C12H14N6Ni (P-1): calculated and measured properties

Volume. Calculations give 9.72 Å³/atom with r²SCAN+rVV10. In the lab it is 10.25 Å³/atom (293 K, diffraction).